ZrSiC2 [#156] was studied in HSE06@PBE, where its calculated smallest direct gap equals 0.925 eV.
Ag4C4N4Te3S [#6] (+3% biaxial strain in the (001) plane) was studied in DFT-HSE06, where its calculated smallest direct gap equals 2.648 eV and its median energy of the optical transitions equals 6.391 eV.
Within HSE06+D3, C8H7SbSe2 [P21] is found to have a calculated smallest direct gap of 1.383 eV.
ZnSiO3 [#63] was studied in DFT-HSE06, where its calculated smallest direct gap equals 5.162 eV and its median energy of the optical transitions equals 13.88 eV.
Within PBE0, TlAuS2 [#63] (on the lattice of KAuS2) is found to have a calculated smallest direct gap of 2.464 eV.
Within DFT-HSE06, orthorhombic perovskite KNbO3 is found to have a calculated smallest direct gap of 4.229 eV.
antipolar orthorhombic ZrO2 (-0.8% biaxial strain in the (001) plane) was studied in GW (G0W0@HSE06), where its calculated smallest direct gap equals 5.889 eV. In the lab, unstrained ZrO2 (monoclinic, P21/c) shows a smallest direct gap of 5.3 eV (electron energy loss spectroscopy).
Within DFT-PBEsol, CuInTe2 [#122] (-2% biaxial strain in the (001) plane) (remark: doubtful: the gap is so narrow that the bands may be crossed or inverted) is found to have a calculated smallest direct gap of 0.028 eV. Experimentally, unstrained CuInTe2 (chalcopyrite, I-42d) has a band gap of 0.96 eV (300 K).
LiTaPtZn [#216] was studied in LDA (VWN), where its calculated smallest direct gap equals 1.190 eV.
Within TPSSh, CdGa2SiAs4 [I-42m] is found to have a calculated smallest direct gap of 1.050 eV.
Within r2SCAN+D3(BJ), beta-As2Te3 [#166] (+0.8% uniaxial strain along [0001]) is found to have a calculated smallest direct gap of 0.320 eV. In the lab, unstrained As2Te3 (monoclinic, C2/m) shows a band gap of 1.0 eV (0 K).
SrCaPb [#62] (+2.4% shear strain between [010] and [001]) was studied in DFT-PBEsol, where its calculated smallest direct gap equals 0.274 eV.
Ag4CdHgBr8 [Amm2] was studied in ωB97X, where its calculated smallest direct gap equals 6.914 eV and its median energy of the optical transitions equals 13.40 eV.
InAl2Sb3 [#44] was studied in HSE06@PBE, where its calculated smallest direct gap equals 1.400 eV.
1T-HfSe2 [P-3m1] (+4.5% uniaxial strain along [1-100], other dimensions held) was studied in B1WC, where its calculated smallest direct gap equals 2.043 eV. When unstrained HfSe2 (1T, P-3m1) is measured, the smallest direct gap is 2.02 eV (reflectivity).
Sc8Te3Se9 [C2] (+4.5% biaxial strain in the (010) plane) was studied in DFT-PBEsol, where its calculated smallest direct gap equals 0.260 eV.
Al2STe2 [Imm2] was studied in DFT-r2SCAN, where its calculated smallest direct gap equals 2.934 eV.
Pb5SSe4 [C2/m] (-1% biaxial strain in the (001) plane) was studied in DFT-HSE06, where its calculated smallest direct gap equals 0.757 eV, its energy relative to the unstrained cell equals 1.861 meV/atom and its mean in-plane stress, positive in tension equals -1.041 GPa.
Within PBE0, BaAgN [#15] (+2.4% uniaxial strain along [010]) is found to have a calculated smallest direct gap of 1.879 eV.
BeCN2 [#122] (+1.5% biaxial strain in the (001) plane, other dimensions held) was studied in PBE0, where its calculated smallest direct gap equals 6.716 eV.
CuBiO2 [#11] (-2.25% biaxial strain in the (001) plane, other dimensions held) was studied in DFT-PBEsol, where its calculated smallest direct gap equals 1.167 eV.
Within DD-r2SCANH, Cs2TeO2F4 [#139] is found to have a calculated smallest direct gap of 8.213 eV.
Within CAM-B3LYP, NaMg2AlSeS3 [#8] (+2% biaxial strain in the (010) plane, other dimensions held) is found to have a calculated smallest direct gap of 6.811 eV.
Within vdW-DF-cx, Sn2PtS6 [#12] (-1.5% biaxial strain in the (001) plane) is found to have a calculated smallest direct gap of 1.565 eV.
Within RS-DDH, C7H11NO5 [P-1] (-1% uniaxial strain along [010]) is found to have a calculated smallest direct gap of 5.559 eV.
A freestanding sheet of AgF (+2% biaxial strain in its plane) was studied in DFT-HSE06, where its calculated smallest direct gap equals 3.326 eV.
Within DFT-HSE06, CuLaOTe [P4/nmm] (on the lattice of CuInOTe) is found to have a calculated smallest direct gap of 2.000 eV. Experimentally, unstrained CuLaOTe (P4/nmm) has a band gap of 2.4 eV (powder, optical measurement).
Within DFT-HSE06, AlN [#42] is found to have a calculated smallest direct gap of 3.145 eV. Measurements on AlN (F-43m) find a smallest direct gap of 5.93 eV (film, spectroscopic ellipsometry).
antifluorite Mg2Ge was studied in DFT-PBEsol (remark: doubtful: the gap is so narrow that the bands may be crossed or inverted), where its calculated smallest direct gap equals 1.039 eV. Experiment gives Mg2Ge (Fm-3m) a smallest direct gap of 1.64 eV (antifluorite, E0 transition at k = 0, tentative assignment, electroreflectance).
Within vdW-DF, C7H8N4Te [#4] (-1% biaxial strain in the (010) plane) is found to have a calculated smallest direct gap of 1.612 eV.
Within DFT-HSE06, MgPb3Se2Te2 [#160] (-3% biaxial strain in the (10-10) plane) is found to have a calculated smallest direct gap of 1.090 eV, an energy relative to the unstrained cell of 12.71 meV/atom and a mean in-plane stress, positive in tension of -1.993 GPa.
Within HISS, C4H6Cl10Ge4 [#2] (-0.5% uniaxial strain along [010]) is found to have a calculated smallest direct gap of 6.009 eV.